Calculations on Ni₃Pt(001) (space group C2/c) (5.5 Å thick film) with PET-OMat-S (machine-learned potential) yield a specific surface energy of 2.21 J m-2.
Calculations on B20 manganese silicide(001) (space group P2₁3) (6.7 Å thick film) with DFT (PBEsol) yield a DOS within ~0.2 eV of EF of 0.603 states/eV per atom, a spin polarization near EF of -38.20 % and a largest local spin magnetic moment μ_spin of 2.699 Bohr magnetons.
Calculations on Sb substituting for As (site 3 of 5) in Zr4As5P3 (space group Pm) (20% Sb) with vdW-DF-cx yield a DOS within ~0.4 eV of EF of 0.197 states/eV per atom.
Calculations on TiTa₂C₃(001) (space group Immm) (4.7 Å thick film) with r2SCAN meta-GGA yield a mean distance to the closest neighbouring atom of 2.164 Å, a slab thickness between the outermost nuclei of 3.156 Å and a minimum interatomic distance of 2.110 Å.
Calculations on Al3P2As (space group Cm) with GFN1-xTB (tight binding) yield a B0 of 69 GPa.
Calculations on Al-site Mg (MgAl) in AlGa₃N₂As₂ (space group P3m1) (1-in-4 replacement) with AM05 (remark: doubtful: it includes the strain energy of another functional's geometry) yield a substitution energy E_sub of 0.74 eV.
Experimentally, WSSe (P3m1) has an optical gap of 1.84 eV (film, 1 layer, photoluminescence band centre). Calculations on WSSe (space group Cm) with r2SCAN+D3(BJ) yield a calculated band-gap energy of 1.14 eV.
Calculations on 3C-carborundum(110) (film thickness: 9.3 Å, termination: H) with PBE+D3(BJ) yield an ionisation energy of 5.11 eV.
Calculations on Br substituting for Se in In3Ga2Te3Se2 (space group C2/m) (16.7% Br) with PW91 yield a DOS within ~0.4 eV of EF of 0.438 states/eV per atom.
Calculations on SnSi2 (space group I41/amd) with HSEsol yield a calculated smallest direct gap of 0.624 eV.
When TiO2 (rutile, P42/mnm) is measured, the mean surface energy is 2.2 J/m² (anhydrous surface). With DFT (PBEsol), we obtain for the (010) surface of TiO2 (space group Pnma) (5.6 Å film) a specific surface energy of 0.31 J m-2.
Calculations on InAlSc₄N₆(010) (space group C2/m) (14.0 Å thick film) with HSEsol yield a CBM depth below vacuum of 2.24 eV.
Calculations on W₃S₄Se₂ (space group Cm) with PBE+D3(BJ) yield an average volume per atom of 18.1 Å³ per atom.
With r2SCAN+D4, we obtain for ordered InSb₀.₅As₀.₅ (space group P4̄m2) an average volume per atom of 31.5 Å³ per atom.
With DFT (PBEsol), we obtain for Sn₂GeSeTe₂(112̄0) (space group P3m1) (4.3 Å thick film) a specific surface energy of 0.27 J m-2.
Calculations on Hf substituting for Ca in Ca2Cu6P5 (space group Fmmm) (1 in 4) with DFT (PBEsol) (remark: doubtful: it relaxed to a cell whose proportions differ from the given one's by over 8%) yield a DOS within ~0.4 eV of EF of 0.242 states/eV per atom.
With MACE-MPA-0 (machine-learned potential), we obtain for a neutral N interstitial (Nᵢ) in Au (gold) (space group Fm3̄m) (27-site supercell, all Δμ = 0 relative to the elemental phases) an energy of formation of 3.61 eV.
Calculations on scheelite-type zirconium orthogermanate(001) (5.3 Å thick film) with HSE06@PBE yield a calculated band-gap energy of 5.58 eV.
Calculations on a neutral In interstitial (Inᵢ) in InGaZnO₄ (indium gallium zinc oxide) (space group R3m) (28-atom supercell, +0.8% in-plane biaxial strain, (0001)-oriented in the ordered crystal's frame, pure-element reservoirs) with PBE+D3 (remark: doubtful: it includes the strain energy of another functional's geometry) yield an energy of formation of 4.88 eV.
With optB88-vdW, we obtain for the (001) surface of RuAl (ruthenium monoaluminide) (space group P2₁3) (4.8 Å thick film) (remark: doubtful: it includes the strain energy of another functional's geometry) a specific surface energy of 1.99 J m-2.
With DFT (PBE), we obtain for face-centered cubic cobalt metal(001) (5.3 Å thick film) a DOS within ~0.2 eV of EF of 1.513 states/eV per atom, a spin polarization near EF of -78.66 % and a largest local spin magnetic moment μ_spin of 1.936 Bohr magnetons.
With RPBE, we obtain for Br-site S (SBr) in SrHBr (strontium hydride bromide) (space group P4/nmm) (1-in-16 replacement) a net magnetic moment of the simulation cell (spin only) of 1 Bohr magnetons and a largest local spin magnetic moment μ_spin of 0.594 Bohr magnetons.
Calculations on a neutral Ga interstitial (Gaᵢ) in CuPt-ordered GaAs₀.₅Sb₀.₅ (28-site supercell, all Δμ = 0 relative to the elemental phases) with PET-OMAD-S (machine-learned potential) yield an energy of formation of 1.54 eV.
Calculations on SnPbO₂ (space group Pmma) with revTPSS yield a calculated band-gap energy of 0.30 eV.
Calculations on InCu₂AlO₄(112̄0) (space group P3̄m1) (4.7 Å thick film) with HSE06 hybrid DFT yield a calculated smallest direct gap of 1.478 eV.
With DFT (PBEsol), we obtain for CoFe₃ (space group Pmma) an average volume per atom of 11.0 Å³ per atom.
Calculations on HfTiGe2Si2 (space group F222) with PET-MAD-S 1.6 (machine-learned potential) yield a Hill-averaged shear modulus GH of 84.47 GPa and a modulus of elasticity (Hill average) of 204.3 GPa.
With DFT (PBEsol), we obtain for BaSrZr2O6 (space group I-42m) an effective mass of electrons of 0.72 m_0.
With DFT (PBE), we obtain for Sb substituting for Ti in BaSrTi2O6 (space group I4mm) (1 in 6) (remark: doubtful) a unit cell dimension c of 8.043 Å and a relative variation of the volume per atom of 0.447 %.
With DFT (PBEsol), we obtain for the (100) surface of SrCu2Ge2 (space group I4/mmm) (4.2 Å film) a mean distance to the closest neighbouring atom of 2.527 Å, a slab thickness between the outermost nuclei of 2.380 Å and a minimum interatomic distance of 2.407 Å.
Calculations on InAgRbCsCl₆ (space group F4̄3m) with DFT (PBE) yield a Hill-averaged shear modulus GH of 8.78 GPa, a modulus of elasticity (Hill average) of 23.65 GPa, a largest normal-mode wavenumber at the simulation cell's Brillouin-zone center of 261.4 cm^-1, a Voigt-Reuss-Hill Poisson ratio ν_VRH of 0.346, a longitudinal wave velocity of the polycrystalline aggregate of 3.200 km/s and a transverse wave speed cT in a polycrystalline solid of 1.552 km/s.
With TPSS, we obtain for In4Al2P3As3 (space group Cm) an average volume per atom of 25.6 Å³ per atom.